Computed values

r²SCAN gives hexagonal Ac1 N1 in P63mc (+1.5% biaxial strain in the (0001) plane) (remark: without LO-TO splitting) a highest Γ-point phonon frequency of 366 cm⁻¹. PBE predicts that triclinic Nb1 P2 Ta1 in P1 has a formation energy per atom of -1.00 eV per atom. PBE predicts that tetragonal Ca6 Ge1 Sr1 in P4/mmm (on the lattice of SrCa6Pb) (remark: doubtful: the k-mesh, or the interpolation on it, may be too coarse) has a DOS within ~0.2 eV of EF of 0.848 states/eV per atom. PBE gives BaCaSn2O6 in Fm-3m a formation energy per atom of -2.11 eV per atom. PBEsol gives rhombohedral Ir1 Ru1 Si4 in R-3m (on the lattice of RuCoSi4) a DOS within ~0.2 eV of EF of 0.393 states/eV per atom. PBE predicts that zircon-type HfSiO4 (+3.6% uniaxial strain along [100], other dimensions held) has a lowest Γ-point phonon frequency excluding acoustic modes (imaginary reported as negative) of 140.6 cm⁻¹. LDA predicts that tetragonal N2 Nb1 Ta1 in P4/mmm has a mean atomic volume of 10.2 Å^3/atom. PBE gives an isolated sheet of In1 Se1 (+1.5% biaxial strain in its plane) an electron affinity χ of 4.67 eV. PBE0@PBE gives orthorhombic Ag1 Bi1 I4 in Imma (+4.5% shear strain between [100] and [001]) a calculated VBM–CBM gap of 2.68 eV. Experiment gives unstrained Ag1 Bi1 I4 (rudorffite, hexagonal setting, R-3m) a band gap of 1.72 eV (powder, UV-vis diffuse reflectance). PET-MAD-S 1.6 (machine-learned potential) gives cubic Ge1 Ni1 Si1 in F-43m (-1% biaxial strain in the (001) plane) an E_strain of 1.864 meV per atom and an average in-plane stress (σxx + σyy)/2 (tensile > 0) of -2.108 GPa. GW (G0W0 from PBE) gives trigonal Mo1 S1 Se1 in P-3m1 (remark: doubtful) a calculated smallest valence-to-conduction band gap at the same k-point of 2.188 eV. PBEsol predicts that hcp Ir (+1% biaxial strain in the (0001) plane) has a DOS within ~0.2 eV of EF of 1.207 states/eV per atom and an average in-plane stress (σxx + σyy)/2 (tensile > 0) of 6.569 GPa.